Simulation summary

| Compound | Symmetry | System | Theory | Result | measured |
|---|---|---|---|---|---|
| Ti4CO | P2/m | on the lattice of Zr4CO | r2SCAN | D(E) averaged from about 0.2 eV below to about 0.2 eV above E_F 0.881 states/eV per atom | - |
| hexagonal InAg6Sb | P-6m2 | - | MS2 | D(E) averaged from about 0.2 eV below to about 0.2 eV above E_F 0.266 states/eV per atom | - |
| trigonal NbHfSe3Te | P3m1 | - | MS0 | D(E) averaged from about 0.2 eV below to about 0.2 eV above E_F 0.495 states/eV per atom | - |
| trigonal CMo2 | P-3m1 | under biaxial strain of -0.75% in the (10-10) plane | r2SCAN | D(E) averaged from about 0.2 eV below to about 0.2 eV above E_F 0.457 states/eV per atom; Fermi-surface average of v_F 6.597 10⁵ m/s; energy difference ΔE with respect to the unstrained lattice 2.451 meV atom⁻¹; half-trace of the in-plane stress tensor (compression negative) -4.342 GPa | - |
| tetragonal Pt5TiP | P4/mmm | applied [110]–[001] shear of +1.5% | PBEsol | D(E) averaged from about 0.2 eV below to about 0.2 eV above E_F 0.606 states/eV per atom; energy difference ΔE with respect to the unstrained lattice 0.687 meV atom⁻¹; τ 0.981 GPa | - |
| hexagonal Lu2MgN | P63/mmc | with the lattice vectors of MgSc2N | rev-vdW-DF2 | D(E) averaged from about 0.2 eV below to about 0.2 eV above E_F 0.900 states/eV per atom | - |
| hexagonal Mn3Ge | P63/mmc | - | HSE06 | D(E) averaged from about 0.2 eV below to about 0.2 eV above E_F 0.508 states/eV per atom; spin polarization P close to the Fermi level -50.60 %; highest spin magnetic moment among all atomic sites 4.262 μ_B | ordered moment 2.2 μB (for Mn, give or take 0.1, at 10 K, by polarised neutron diffraction, on a single crystal) |
| hexagonal Rh (rhodium) | P63/mmc | under biaxial strain of +2% in the (0001) plane, other dimensions fixed | optB88-vdW | D(E) averaged from about 0.2 eV below to about 0.2 eV above E_F 1.566 states/eV per atom; Fermi-surface average of v_F 3.949 10⁵ m/s | - |
| monoclinic ZrTiSi2 | C2/m | - | optB86b-vdW | D(E) averaged from about 0.2 eV below to about 0.2 eV above E_F 0.554 states/eV per atom; Fermi-surface average of v_F 4.186 10⁵ m/s | - |
| trigonal AlGa2PSb2 | P3m1 | uniaxially strained by +1.5% along [1-100] | r2SCAN | D(E) averaged from about 0.2 eV below to about 0.2 eV above E_F 0.027 states/eV per atom; energy difference ΔE with respect to the unstrained lattice 1.681 meV atom⁻¹; applied uniaxial stress (σ > 0 for tension) 1.369 GPa | - |
| tetragonal Hf2As | I4/mmm | - | r2SCAN+SOC | D(E) averaged from about 0.2 eV below to about 0.2 eV above E_F 0.616 states/eV per atom; Fermi-surface average of v_F 3.661 10⁵ m/s | - |
| rhombohedral NiIr4Si2 | R-3m | under biaxial strain of +4.5% in the (0001) plane | vdW-DF2 | D(E) averaged from about 0.2 eV below to about 0.2 eV above E_F 0.659 states/eV per atom | - |
| SnWSe2Te2 | P3m1 | - | HSE06 | D(E) averaged from about 0.2 eV below to about 0.2 eV above E_F 0.237 states/eV per atom | - |
| cubic CoGe2 (cobalt digermanide) | Fm-3m | - | HISS | D(E) averaged from about 0.2 eV below to about 0.2 eV above E_F 0.345 states/eV per atom; Fermi-surface average of v_F 8.653 10⁵ m/s | - |
| tetragonal Ga3La2Ba | P4/mmm | with the lattice vectors of CaLa2Ga3 | PBEsol | D(E) averaged from about 0.2 eV below to about 0.2 eV above E_F 0.703 states/eV per atom | - |
| hexagonal Nb3Ta4 | P6/mmm | under biaxial strain of -3.6% in the (0001) plane, other dimensions fixed | HSE06 | D(E) averaged from about 0.2 eV below to about 0.2 eV above E_F 0.657 states/eV per atom; energy difference ΔE with respect to the unstrained lattice 67.07 meV atom⁻¹; half-trace of the in-plane stress tensor (compression negative) -17.91 GPa | - |
| trigonal Pt2TiS2Se4 | P3m1 | - | LDA | D(E) averaged from about 0.2 eV below to about 0.2 eV above E_F 0.324 states/eV per atom | - |
| orthorhombic Mn5Si | Cmmm | pressure: 2 GPa | OFR2 | D(E) averaged from about 0.2 eV below to about 0.2 eV above E_F 1.096 states/eV per atom; spin polarization P close to the Fermi level 40.57 %; highest spin magnetic moment among all atomic sites 2.244 μ_B | - |
| Zr4MgSn | I422 | on the lattice of Zr4AlSn | PBEsol | D(E) averaged from about 0.2 eV below to about 0.2 eV above E_F 0.984 states/eV per atom; directionally averaged bare plasma frequency 2.621 eV; Drude plasma frequency for light polarized in the basal plane 2.327 eV; Drude plasma energy ħω_p along the c axis 3.126 eV; ρ × λ (directional average) 19.28 10⁻¹⁶ Ω m²; basal-plane resistivity scaling figure of merit (ρ_0λ) 24.09 10⁻¹⁶ Ω m² | - |
| cubic SnCu4In | F-43m | - | PBEsol | D(E) averaged from about 0.2 eV below to about 0.2 eV above E_F 0.234 states/eV per atom | - |
| Sn3SiGe4 | R3m | - | HLE17 | D(E) averaged from about 0.2 eV below to about 0.2 eV above E_F 0.116 states/eV per atom | - |
| Pb5Sn3 | R3m | - | HSE06 | D(E) averaged from about 0.2 eV below to about 0.2 eV above E_F 0.165 states/eV per atom; G_H 15.15 GPa; aggregate Young's modulus Y (VRH) 39.43 GPa; single-crystal elastic constant C11 56.88 GPa; single-crystal elastic constant C12 23.19 GPa; single-crystal elastic constant C13 19.37 GPa | - |
| orthorhombic Sn3CdRh2 | Fmmm | - | mBEEF | D(E) averaged from about 0.2 eV below to about 0.2 eV above E_F 0.541 states/eV per atom | - |
| Cu5Al3 | Cmmm | on the lattice of Ag5Al3 | HSE06 | D(E) averaged from about 0.2 eV below to about 0.2 eV above E_F 0.235 states/eV per atom | - |